Computed values

Ru<sub>4</sub>RhAl<sub>5</sub>, (110)-oriented slab, approximately 9 Å thick, {310} in cubic notation, with platinum replacing the outermost aluminum; HSE12s+SOC; density of states within about 0.2 eV of the Fermi level: 0.496 states/eV per atom
tetragonal BaAu<sub>2</sub>GaAl (space group I-4m2, tetragonal); HSE06 (remark: doubtful: it includes the strain energy of another functional's geometry); energy of formation: -0.58 eV/atom
tetragonal ordered Ta<sub>0.5</sub>Nb<sub>0.5</sub>Mo<sub>3</sub> (space group P4/mmm, tetragonal), hafnium-on-niobium substitution, 1 of 4 replaced; HSE06; density of states within about 0.4 eV of the Fermi level: 0.439 states/eV per atom
monoclinic InSbSTe<sub>2</sub> (space group Pm, monoclinic), two-dimensional crystal, layer number N = 1; MS-PBEl (remark: doubtful); ionization energy: 5.32 eV
orthorhombic MgZn<sub>4</sub>S<sub>4</sub>Se(100) surface (space group Imm2, orthorhombic), 5.8-Å-thick slab; HSEsol; electron affinity: 3.22 eV
hexagonal LiO (space group P63/mmc), K substituting for Li (site 2 of 2), 1 in 16; PBEsol+D3; calculated widest gap near the Fermi level: 1.863 eV; calculated gap between filled and empty levels: 1.863 eV; vs experiment: undoped LiO (P63/mmc): optical gap 3.0 eV (powder, 295 K, UV/Vis diffuse reflectance)
monoclinic Sr<sub>2</sub>Ag<sub>2</sub>Ga(010) surface (space group C2/c, monoclinic), 12.1-Å-thick slab; optB88-vdW; density of states within about 0.2 eV of the Fermi level: 0.663 states/eV per atom
orthorhombic LaYO<sub>3</sub>(100) surface, 12.1-Å-thick slab; HSE06; calculated smallest direct gap: 4.446 eV